Simulation summary

trigonal KAu3S2 (P-3m1, no. 164) | DD-RSH-CAM with spin-orbit coupling | calculated E_gap 2.79 eV
rhombohedral Ba2Mg14Pt8Cu21 (R-3m, no. 166) | r²SCAN | average volume per atom 16.2 Å^3/atom
tetragonal CsAg7Bi8F32 (I4/mmm, no. 139), (111) facet | r²SCAN | ionization potential (IP) 6.24 eV
orthorhombic RbLiBa2Th4CO3F12 (Cmmm, no. 65) | G₀W₀@r2SCAN | calculated Eg^QP (G₀W₀) 4.65 eV
beta-Lu2Si2O7 | HSE06 | calculated E_gap 6.54 eV; vs experiment: optical gap = 7.15 eV (10 K, exciton peak in synchrotron VUV luminescence excitation)
monoclinic Cs2SnTeSe2 (C2/m, no. 12), (11-1) facet | r²SCAN | specific surface energy 0.12 J/m²
ScHf2TaC4 (R-3m) | r²SCAN | net magnetic moment μ 0.00 μB/atom
La9GaSe11 (C2) | r2SCAN+rVV10 | shear modulus G 36 GPa | tensile modulus 93 GPa
tetragonal KSbF6 (P42/mcm, no. 132) | HSE06 | calculated E_gap 7.66 eV
monoclinic Bi2MgO4 (P21/c, no. 14) | r2SCAN+rVV10, for its lowest face | E_surf 0.59 J/m² | surface IP 6.36 eV
hexagonal WMo2C3 (P63/mmc, no. 194) | r²SCAN | E_form 0.02 eV atom⁻¹
orthorhombic Ca3Cu12NiO16 (Fmm2, no. 42) | r²SCAN | calculated E_gap 0.08 eV
tetragonal BaGeN2 (I-42d, no. 122) | derived from HSE06+D3, and from the study of doping limits (r2SCAN, against HSE06's band edges) | width of the Fermi-level window between the doping limits 1.21 eV
monoclinic ZnPSe2S (C2/m, no. 12), element: Zn | HSE06 | average binding energy per Zn atom in the voids 0.93 eV | average Zn intercalation voltage 0.46 V | relative volume change on filling with zinc 21.2 % | energy above competing phases after full Zn insertion 140 meV per atom | calculated electronic band gap with the voids filled by Zn atoms 2.59 eV
Cs11Be3Ge4F13 (R3) | HSE06 | calculated E_gap 2.51 eV
pseudobrookite-type MgTi2O5, (110) facet | PBEsol | specific surface energy 0.79 J/m²
orthorhombic AgCdVO4 (Pnma, no. 62) | r²SCAN | net magnetic moment μ 0.00 μB/atom
monoclinic Zr3Pt2CuIn2Sb (Cm, no. 8) | HSE06 | calculated minimum direct band gap 0.64 eV | calculated band-gap energy (incl. SOC) 0.58 eV
monoclinic MgMnMo2O8 (C2/m, no. 12), (11-2) facet | r2SCAN+U | specific surface energy 0.51 J/m²
orthorhombic Mg3W2O10 (Pbcn, no. 60) | r²SCAN | calculated density 5.97 g/cm³ | energy above the lowest-energy combination of other phases 141 meV per atom | energy of cohesion 5.68 eV atom⁻¹
tetragonal RbNa2Tl2In2I7 (I4/mmm, no. 139) | r²SCAN | shear modulus G 5 GPa | tensile modulus 14 GPa
Ba2La2FeCrTi2O12 (Pm) | r²SCAN | E_form -3.16 eV atom⁻¹
pyrite-type RuS2 (Pa-3) | rev-vdW-DF2 | calculated E_gap 0.50 eV; vs experiment: band gap = 1.4 eV
NaAg2MgZnGa3S8 (P2) | r²SCAN | bulk modulus 62 GPa
Li4BeO3 (P-1) | G₀W₀@r2SCAN | lowest direct r2SCAN+G0W0 bandgap 8.58 eV | energy difference between the lowest direct and fundamental quasiparticle gaps (G₀W₀, r²SCAN starting point) 0.25 eV
cubic ordered Zr0.5Ti0.5Co (Fm-3m, no. 225) | r²SCAN | calculated density 7.12 g/cm³ | energy above the lowest-energy combination of other phases 40 meV per atom | energy of cohesion 5.28 eV atom⁻¹ | Fermi-level density of states 0.54 per eV per atom
tetragonal K3ZnH5 (I4/mcm, no. 140) | an optimally tuned hybrid with spin-orbit coupling | calculated E_gap 6.68 eV
CoF2 (Fm-3m) | r2SCAN+U | E_form -2.33 eV atom⁻¹; vs experiment: CoF2 (P42/mnm): formation enthalpy = -692 kJ/mol (298 K, thermochemical tables)
orthorhombic Tm2Ni3Si5 (Ibam, no. 72) | r²SCAN | bulk modulus 149 GPa
tetragonal CaTb2S4 (I-42d, no. 122) | r²SCAN | shear modulus G 40 GPa | tensile modulus 102 GPa
pyrochlore Y2Zr2O7 | G₀W₀@r2SCAN | calculated Eg^QP (G₀W₀) 4.91 eV
CuZn2GaTe4 (I-42m) | r²SCAN | calculated density 5.75 g/cm³ | energy above the lowest-energy combination of other phases 5 meV per atom | energy of cohesion 2.80 eV atom⁻¹